## Na2BaSnS4 (I-42m)
DD-r2SCANH with spin-orbit coupling results
calculated band gap: 4.53 eV
experiment: Na2BaSnS4 (I-42d): band gap 3.27 eV (powder)

## HfZnP2 (P3m1)
hybrid DFT (HSE06) results
calculated band gap: 0.00 eV

## Na3AlF6 (P-31c)
hybrid DFT (HSE06) results
calculated band gap: 9.18 eV

## TlZnMoO4(OH) (P21)
r2SCAN+rVV10 results
calculated band gap: 3.56 eV